Simulation summary

Task: estimate the PBEsol result for RuSn₂ (I4/mcm, no. 140) (under 20 GPa).
Answer: theoretical VBM–CBM gap 0.00 eV

Q: What does GW (G0W0 from PBE) give for LiBaF3 (Pm-3m) (+4.5% shear strain between [110] and [001])?
A: The theoretical VBM–CBM gap is 9.75 eV.
When unstrained LiBaF3 (Pm-3m) is measured, the optical gap is 10.08 eV (single crystal, VUV absorption edge).